DFT results

Bi3SbS6 in P2_1/m
functional: r2SCAN+rVV10
B0: 34 GPa

ZrGa3 in Pm-3m
functional: r2SCAN
average volume per atom: 17.1 Å³ per atom
measured: ZrGa3 (I4/mmm): volume = 17.21 Å³/atom (diffraction)

BaCoGa6 in P4/mmm
functional: PBEsol
computed band gap: 0.00 eV

K2Zn3O4 in C2/c
functional: r2SCAN
formation energy from the elements: -1.59 eV atom⁻¹

CaHf2ZrN4 in R-3m
functional: r2SCAN
density: 9.12 g/cm^3
formation energy with respect to competing phases: 10 meV/atom
energy of cohesion: 6.86 eV atom⁻¹
Fermi-level density of states: 0.10 per eV per atom

(0001)-oriented Rh2Si3Te3 surface in R-3
functional: r2SCAN+rVV10
IP: 5.01 eV

LaLu(BO3)2 in Pmc21, (110) surface
functional: r2SCAN
surface energy γ: 1.09 J/m^2

Ca4Sn3Te7 in I4/mmm
functional: r2SCAN+rVV10
B0: 44 GPa